Mg$_{4}$S$_{2}$SeTe (11$\bar{2}$0) surface [#156], 6.3 Å thick film by hybrid DFT (HSE06) => calculated E$_{g}$ (direct) 3.461 eV
orthorhombic tridymite (silicon(IV) oxide) [#20] by DFT (LDA) => calculated E$_{g}$ (direct) 5.362 eV; vs expt.: SiO2 (P42/mnm): optical gap = 8.75 eV (single crystal, 290 K, optical absorption threshold)
antifluorite dipotassium hexachloroplatinate (110) surface [#225], 10.3 Å thick film by PBE0@PBE => calculated E$_{g}$ (direct) 3.985 eV
matlockite-type SrFBr [P4/nmm] by DFT (PBE) => calculated E$_{g}$ (direct) 4.861 eV
β-TaNO (001) surface, 10.3 Å thick film by DFT (PBE) => calculated E$_{g}$ (direct) 1.931 eV; vs expt.: bulk TaNO (P21/c): smallest direct gap = 2.67 eV (powder, optical)
CsRbSnF6 [P3m1] by hybrid DFT (HSE06) => calculated E$_{g}$ (direct) 7.821 eV
rock-salt strontium monotelluride by HSE06+D3(BJ) => calculated E$_{g}$ (direct) 3.240 eV; vs expt.: smallest direct gap = 3.6 eV (optical spectroscopy)
zinc silicon nitride (11$\bar{2}$0) surface [#160], 6.1 Å thick film by DFT (PBEsol) => calculated E$_{g}$ (direct) 1.527 eV
α-GeSe [Pnma] by DFT (PBE) => calculated E$_{g}$ (direct) 0.890 eV; vs expt.: smallest direct gap = 1.21 eV (orthorhombic layered, 300 K, photoreflectance)
Cd$_{3}$Br$_{4}$Cl$_{2}$ [#2] by HSE06@PBE => calculated E$_{g}$ (direct) 4.225 eV
ScSbSeTe$_{2}$ [#160], sheet, 2L by LDA (VWN) (remark: doubtful: the gap is so narrow that the bands may be crossed or inverted) => calculated E$_{g}$ (direct) 0.175 eV
Cd3S2Se [P3m1], (11-20) surface, 6.4 Å film by hybrid DFT (HSE06) => calculated E$_{g}$ (direct) 2.592 eV
tripotassium antimonide (0001) surface [#194], 16.0 Å thick film by HSE06@PBE => calculated E$_{g}$ (direct) 1.045 eV; vs expt.: K3Sb (hexagonal, Na3As type, P63/mmc): band gap = 1.1 eV (n-type)
NaLuO2 [I41/amd] by HSE06@PBE => calculated E$_{g}$ (direct) 5.989 eV
zinc-blende aluminium antimonide (110) surface, 13.2 Å thick film by hybrid DFT (HSE06) => calculated E$_{g}$ (direct) 1.900 eV; vs expt.: bulk AlSb (zincblende, F-43m): smallest direct gap = 2.3 eV (0 K, at zone centre)
YNbO4 [P2/c], (001) surface, 10.6 Å film by PBE0@PBE => calculated E$_{g}$ (direct) 6.250 eV; vs expt.: bulk YNbO4 (monoclinic fergusonite, C2/c): band gap = 4.56 eV (powder, 300 K, diffuse reflectance)